{"formula": "beta-Ge3N4", "sg": "P6_3/m", "case": "at 5 GPa", "xc": "MACE-MPA-0 (machine-learned potential)", "volume [Å³/atom]": 12.3}
{"formula": "HfZr3CN3", "sg": "Pm-3m", "xc": "r2SCAN", "density of states within about 0.2 eV of the Fermi level [states/eV per atom]": 0.277}
{"formula": "BaY2O4", "sg": "Fd-3m", "xc": "HISS+SOC", "lowest optical phonon at the zone centre (negative if imaginary) [cm⁻¹]": 114.1}
{"formula": "ZrTaNb4N6", "sg": "P-6m2", "xc": "PET-MAD-S 1.6 (machine-learned potential)", "volume [Å³/atom]": 10.9}
{"formula": "Cd3Pt6CoNi2", "sg": "C2/m", "xc": "r2SCAN", "longitudinal speed of sound in a polycrystal [km/s]": 4.241, "transverse speed of sound in a polycrystal [km/s]": 2.096, "elastic Debye temperature [K]": 282.7}
{"formula": "MgZnSn", "sg": "F-43m", "xc": "AM05+SOC", "density of states within about 0.2 eV of the Fermi level [states/eV per atom]": 0.234, "mean Fermi velocity [10⁵ m/s]": 8.730}
{"formula": "BaAgAl2", "sg": "R-3m", "xc": "HSE06", "remark": "doubtful: it includes the strain energy of another functional's geometry", "formation energy [eV/atom]": -0.22}
{"formula": "CrGe", "sg": "P2_13", "case": "+1.5% biaxial strain in the (001) plane, other dimensions held", "xc": "HISS", "net magnetic moment [μB/atom]": 2.00}
{"formula": "Hg3Zn2STe4", "sg": "Cm", "xc": "B1WC", "calculated band gap [eV]": 0.59}
{"formula": "Ti6PtAl", "sg": "Pm-3", "xc": "PBEsol", "lowest optical phonon at the zone centre (negative if imaginary) [cm⁻¹]": 124.6}
{"formula": "MgCdS2", "sg": "P3m1", "case": "-2% uniaxial strain along [1-100]", "xc": "r2SCAN", "lowest optical phonon at the zone centre (negative if imaginary) [cm⁻¹]": 62.35}
{"formula": "HSbS2", "sg": "C2/m", "case": "+2.4% biaxial strain in the (010) plane", "xc": "rVV10", "volume [Å³/atom]": 22.5}
{"formula": "Ge3Si5", "sg": "P-4m2", "case": "+1.2% biaxial strain in the (110) plane", "xc": "GFN1-xTB (tight binding)", "volume [Å³/atom]": 23.1}
{"formula": "Ge3Si7", "sg": "R3m", "xc": "GFN1-xTB (tight binding)", "transverse speed of sound in a polycrystal [km/s]": 3.721, "elastic Debye temperature [K]": 436.1}
{"formula": "VSnO4", "sg": "I41md", "xc": "HSE06", "remark": "doubtful: the cell and its end members may not have kept one structure", "energy of mixing from SnO2 and VO2 in the P42/mnm structure [meV/atom]": 10.27}
{"formula": "Mg3CdSe4", "sg": "P-43m", "xc": "r2SCAN", "formation energy [eV/atom]": -1.29}
{"formula": "Ca2SnSe4", "sg": "Pbam", "xc": "r²SCAN+D3(BJ)-ATM", "calculated band gap [eV]": 0.43}
{"formula": "Cd2Zn3S4Se", "sg": "I-4m2", "xc": "MACE-MPA-0+D3(BJ) (machine-learned potential)", "shear modulus (Hill average) [GPa]": 17.62, "Young's modulus (Hill average) [GPa]": 48.59, "elastic constant C11 [GPa]": 105.0, "elastic constant C12 [GPa]": 34.40, "elastic constant C13 [GPa]": 59.23, "elastic constant C33 [GPa]": 86.30}
{"formula": "half-Heusler NaZnSb", "experiment": "NaZnSb (P4/nmm): volume 24.61 Å³/atom (diffraction)", "xc": "r2SCAN", "volume [Å³/atom]": 23.0}
{"formula": "Sn3SSe2", "sg": "C2/m", "xc": "PBEsol", "formation energy [eV/atom]": -0.45}
{"formula": "TiPtSi", "sg": "F-43m", "case": "+0.5% biaxial strain in the (001) plane", "xc": "PBEsol", "volume [Å³/atom]": 16.7}
{"formula": "In2Ga2AlP5", "sg": "R3m", "xc": "sX-LDA", "calculated smallest direct gap [eV]": 1.294}
{"formula": "chalcopyrite LiGaSe2", "xc": "HSE06", "formation energy [eV/atom]": -1.05}
{"formula": "BaCo2Ge2", "sg": "I4/mmm", "case": "on the lattice of CaCo2Ge2", "xc": "r2SCAN", "lowest optical phonon at the zone centre (negative if imaginary) [cm⁻¹]": 159.8}
{"formula": "rock-salt AlN", "case": "-1% biaxial strain in the (110) plane", "xc": "r2SCAN", "energy relative to the unstrained cell [meV/atom]": 4.009, "mean in-plane stress, positive in tension [GPa]": -7.580}
{"formula": "Na2InAlSe3S", "sg": "P1", "xc": "r2SCAN", "formation energy [eV/atom]": -1.15}
{"formula": "CaMg5P4", "sg": "P-3m1", "xc": "PBEsol", "remark": "without LO-TO splitting", "highest zone-center phonon frequency [cm-1]": 344}
{"formula": "Hf3TiPd2", "sg": "P4mm", "xc": "HSE06", "calculated band gap [eV]": 0.00}
{"formula": "FeIn3", "sg": "P4_2/mnm", "xc": "HSE06", "remark": "doubtful: a missing or small moment may come from starting with too little spin, or none", "volume [Å³/atom]": 20.6}
{"formula": "InB4N3P2", "sg": "Cm", "xc": "vdW-DF-cx", "density of states within about 0.2 eV of the Fermi level [states/eV per atom]": 0.130}
{"formula": "rock-salt MgSe", "sg": "Fm-3m", "case": "+1.8% shear strain between [110] and [001]", "experiment": "unstrained MgSe (zincblende, F-43m): band gap 4.0 eV", "xc": "HSE06", "calculated smallest direct gap [eV]": 3.508, "energy relative to the unstrained cell [meV/atom]": 0.951, "shear stress [GPa]": 0.842}
{"formula": "HfPbO4", "sg": "Cmmm", "xc": "PET-OMAD-S (machine-learned potential)", "volume [Å³/atom]": 13.3}